MoGeSi [Pmn21], W substituting for Mo (next to 5 Ge and 4 Si), 12.5% W by rSCAN -> density of states within about 0.4 eV of the Fermi energy 0.107 states/eV per atom
2H-tantalum disulfide by MS2 (remark: doubtful: it includes the strain energy of another functional's geometry) -> formation enthalpy -1.1 eV per atom [experiment: formation enthalpy -354 kJ/mol (powder, Kubaschewski's thermochemical tables)]
rock-salt NbC [Fm-3m], (001) surface, 4.5 Å film by DFT-PBEsol (remark: doubtful: it includes the strain energy of another functional's geometry) -> surface energy σ 1.8 J/m2 [experiment: NbC (Fm-3m): mean surface energy 2.35 J/m²]
PtSeTe(11-20) slab [P3m1], film 3.9 angstroms in thickness by rev-vdW-DF2 -> work function Φ 4.4 eV
MoSTe [Cm] by PBE0@PBE -> calculated minimum direct band gap 2.138 eV
ordered Ga₀.₅Al₁.₅O₃ [R3], neutral Ga-on-Al antisite defect (site 2 of 3), 40 atoms per supercell, pure elements as reference by PET-OMat-S (machine-learned potential) -> defect formation enthalpy ΔH_f 3.1 eV
Mg2PCl [P-6m2], (11-20) surface, 11.2 Å film by DFT-PBEsol -> valence band maximum below the vacuum level 5.0 eV
CuAu-ordered InGaSb2 [P-4m2], neutral Ga-on-Sb antisite, 32-atom cell, from the pure elements by DFT (LDA) (remark: doubtful: it includes the strain energy of another functional's geometry) -> defect formation enthalpy ΔH_f 0.9 eV
TaC [P63mc], neutral Ta vacancy (site 2 of 2), 32-atom cell by DFT (r2SCAN) -> density of states within about 0.4 eV of the Fermi energy 0.354 states/eV per atom
IPZn₂ [R3m], 2D sheet, N = 3 layers by HSE06+D3(BJ) -> calculated E_g 1.8 eV
1T-hafnium diselenide [P-3m1], 2D sheet, N = 3 layers by rVV10 -> cleavage energy E_cl 0.4 J/m2
wurtzite gallium nitride(10-10) slab [P6₃mc], film 8.4 angstroms in thickness by Tersoff (force field) -> surface energy σ 1.8 J/m2
ReSe₄W [Cm], 2D sheet, N = 2 layers by PBE+D3(BJ) -> cleavage energy E_cl 0.6 J/m2
Ge₂ScV [Pmn2₁] by TPSS -> calculated E_g 0.0 eV
monoclinic hafnium oxide(0 0 1) slab [P2₁/c], film 7.9 angstroms in thickness by HSE06+D3(BJ) -> electron affinity 2.4 eV [experiment: HfO2 (phase not stated): electron affinity 2.5 eV]
C₂SiTa [P6₃mc], neutral Si vacancy, simulation box of 32 atoms by DFT-PBE -> density of states within about 0.4 eV of the Fermi energy 0.341 states/eV per atom
delta′-niobium nitride by DFT (LDA) -> density of states within about 0.2 eV of the Fermi energy 0.212 states/eV per atom, mean Fermi speed 4.526 10⁵ m/s
Sn4S5Se3 [Pm], sheet, 2 layers by PBE+D3(BJ) (remark: doubtful) -> electron affinity 5.2 eV
Cd2Hg2S3Se [P3m1], (11-20) surface, 8.5 Å film by DFT-PBE -> surface energy σ 0.2 J/m2
In2GaAl2P5 [Cm], (010) surface, 6.0 Å film by HSE06@PBE -> electron affinity 4.6 eV
ordered Zr₀.₅Ti₀.₅Br₁.₅Cl₁.₅ [P31m], neutral Cl vacancy, simulation box of 24 atoms by PBE+D3(BJ) -> density of states within about 0.4 eV of the Fermi energy 0.432 states/eV per atom, spin polarization near the Fermi level 59.39 %, total magnetization of the cell 2.431 μ_B, largest local spin magnetic moment μ_spin 0.747 μ_B
orthorhombic cesium lead bromide(0 1 0) slab, film 9.1 angstroms in thickness by DFT-PBEsol -> valence band maximum below the vacuum level 5.9 eV [experiment: CsPbBr3 (perovskite, Pnma): ionisation energy 5.5 eV (film, ultraviolet photoelectron spectroscopy)]
GaIn₂Sb₃(1 0 0) slab [I-4m2], film 4.6 angstroms in thickness by DFT-PBE -> valence band maximum below the vacuum level 4.8 eV
tetragonal tungsten trioxide [P4/ncc], N atom occupying an O lattice site (next to 1 W), x_N = 8.33% by DFT (LDA) -> total magnetization of the cell 1 μ_B, largest local spin magnetic moment μ_spin 0.205 μ_B